Simulation summary

compound, symmetry, case, functional, remark, result, observed
Bi2FeAlO6, "R-3, #148", biaxially strained by -1% in the (0001) plane, hybrid DFT (HSE06), -, maximum site-projected spin moment 4.211 Bohr magnetons, -
CaPbTe2, "P4/mmm, #123", "(001) biaxial strain, ε∥ = +2.4%, ε⊥ = 0", PBE0@PBE, -, calculated band gap Eg 2.08 eV, -
B1 LaN, -, -, vdW-DF-cx, doubtful: it includes the strain energy of another functional's geometry, heat of formation -1.50 eV/atom, formation enthalpy -303 kJ/mol (298 K)
InAl3, "P63/mmc, #194", -, PET-OMAD-S (machine-learned potential), -, volume per atom 18.7 Å^3/atom, -
SnO2, I41/amd, on the lattice of TiO2, HSE03, -, calculated band gap Eg 4.99 eV, "unstrained SnO2 (tetragonal, P42/mnm): band gap 3.6 eV"
cubic perovskite PbSnO3, Pm-3m, -, DFT (PBEsol), -, calculated direct band gap 2.471 eV, "PbSnO3 (Fd-3m): band gap 2.8 eV (powder, UV-vis diffuse reflectance)"
B1 LiCl, -, -, rSCAN, -, calculated band gap Eg 7.20 eV, "band gap 9.5 eV (approximate, exciton absorption not clearly separated, optical absorption)"
CaMg2Bi2, P-3m1, +0.5% uniaxial strain along [1-100], PET-OMat-S (machine-learned potential), -, softest optical mode frequency at q = 0 (negative if unstable) 52.01 1/cm, -
SnCdO2, "P4mm, #99", -, PBE+D3(BJ), -, directional harmonic mean hole mass ⟨1/mh*⟩⁻¹ 0.677 mₑ, -
TaSbV2O10, "P4, #75", biaxially strained by +1.6% in the (001) plane, DFT (PBEsol), doubtful, directional harmonic mean hole mass ⟨1/mh*⟩⁻¹ 1.783 mₑ, -
TaSi3C4, "P3m1, #156", -, PET-MAD-S 1.6 (machine-learned potential), without LO-TO splitting, highest Γ-point phonon frequency 897 1/cm, -
Bi5Sb3Se12, "Pm, #6", "[100], [010] shear strain component = +3.6%", MACE-MPA-0+D3(BJ) (machine-learned potential), -, ΔE vs. the undeformed cell 2.741 meV per atom; σ_shear 0.877 GPa, -
Ag4SbAs, "P4mm, #99", uniaxial strain ∥ [100]: -3%, DFT (r2SCAN), -, density of electronic states g(E) within roughly 0.2 eV on either side of the Fermi level 0.401 states/eV per atom, -
MgZnO2, P-4m2, "+1.5% biaxial strain in the (001) plane, other dimensions held", rigid-ion Morse (force field), -, ΔE vs. the undeformed cell 4.483 meV per atom; mean biaxial stress (tension positive) 3.890 GPa, -
ScY3O6, "P-3m1, #164", -, r2SCAN+rVV10, doubtful: it includes the strain energy of another functional's geometry, heat of formation -3.74 eV/atom, -
Ni6PbO8, I4/m, -, DFT (r2SCAN), -, maximum site-projected spin moment 0.010 Bohr magnetons, -
GdGa2AlO6, "Cm, #8", -, DFT (PBE), -, heat of formation -2.44 eV/atom, -
MgSnN2, "P3m1, #156", -, DFT (PBE), -, bulk modulus K 113 GPa, -
Pb2InTaO6, P4/mmm, -, MACE-MPA-0 (machine-learned potential), -, softest optical mode frequency at q = 0 (negative if unstable) -169.4 1/cm, -
Ru3Co5, "Pmm2, #25", -, DFT (PBE), -, density of electronic states g(E) within roughly 0.2 eV on either side of the Fermi level 1.190 states/eV per atom; spin polarisation in the vicinity of the Fermi level -6.56 %; maximum site-projected spin moment 1.603 Bohr magnetons, -
Al2AsSb, "P3m1, #156", -, DFT-LDA, -, heat of formation -0.28 eV/atom, -
Ga3AlN4, "P3m1, #156", biaxially strained by -0.5% in the (0001) plane, DFT-LDA, -, (0001) out-of-plane strain 0.254 %, -
Pb2ZrTiO6, "P4mm, #99", biaxially strained by -1.2% in the (110) plane, DFT (PBEsol), -, calculated direct band gap 1.945 eV, -
ZrTiO4, "P21, #4", -, GLLB-SC, -, calculated direct band gap 4.689 eV, "ZrTiO4 (alloy, Pbcn): band gap 3.65 eV (diffuse reflectance at room temperature)"